Computed values

r2SCAN+D3(BJ) predicts that tantalum selenide (TaSe$_2$) (R-3m, #166) (ε = -2.25% along [11-20], all other strain components zero) has a near-Fermi-level density of states (DOS, window half-width ≈ 0.2 eV) of 0.505 states/eV per atom, a Fermi velocity averaged over the Fermi surface of 5.303 10⁵ m/s, an E(ε) − E(0) of 5.138 meV atom⁻¹ and a stress along the uniaxial loading direction (positive for tension) of -3.370 GPa.

r²SCAN predicts that GaAl2N3 (I4/mmm) (remark: doubtful) has a c-axis lattice thermal conductivity at 300 K of 21.47 W/m-K.

r2SCAN+D3(BJ) gives lithium tantalum oxide (Li$_3$TaO$_4$) (I-42m, #121) (cell parameters taken from Li$_3$VO$_4$) a computed smallest direct gap of 6.569 eV. Experiment gives unstrained Li3TaO4 (alloy, Fm-3m) a smallest direct gap of 4.95 eV (diffuse reflectance).

LDA gives B$_3$AlP$_3$Sb (Cm, #8) (remark: doubtful: the gap is so narrow that the bands may be inverted) a m$_h$* (harmonic average over directions) of 0.279 m0.

HSE gives Mg5SSe4 (I4/mmm) a computed band gap of 2.85 eV.

r²SCAN gives Mn$_3$Mo intermetallic (Immm, #71) (remark: doubtful) a near-Fermi-level density of states (DOS, window half-width ≈ 0.2 eV) of 0.628 states/eV per atom, a Fermi velocity averaged over the Fermi surface of 3.198 10⁵ m/s, a spin polarisation of the electronic states near the Fermi level of -26.27 % and a maximum spin magnetic moment on a single atom of 3.404 Bohr magnetons.

HSE gives strontium zinc oxide (SrZnO$_2$) (R-3m, #166) (biaxially strained by +2.4% in the (0001) plane) an a-axis length of 3.920 Å, a lattice parameter c of 17.81 Å, a theoretical density of 3.889 g cm⁻³, a mean NN distance of 1.958 Å, a minimum first-shell coordination distance d$_{min}$ of Zn of 1.754 Å and a largest Zn–ligand distance in the first coordination shell of 1.754 Å.

AM05 gives ordered PbS$_{0.2}$Se$_{0.6}$Te$_{0.2}$ (R3m, #160) (remark: doubtful) a m$_e$* of 0.13 m0.

r2SCAN+SOC predicts that C49 HfSi$_2$ (Cmcm, #63) (at 8 GPa) has a V/N of 15.3 Å³/atom. In the lab, HfSi2 (Cmcm) at ambient pressure shows a volume of 16.23 Å³/atom (diffraction).

r2SCAN+D3(BJ) gives Li$_2$SiSeS$_2$ (Cc, #9) a V/N of 20.2 Å³/atom.

r²SCAN gives hafnium zirconium nitride (Hf$_2$Zr$_3$N$_4$) (P-3m1, #164) a near-Fermi-level density of states (DOS, window half-width ≈ 0.2 eV) of 0.428 states/eV per atom.

rVV10 gives tungsten rhenium telluride (WReTe$_4$) (R3m, #160) a near-Fermi-level density of states (DOS, window half-width ≈ 0.2 eV) of 0.578 states/eV per atom.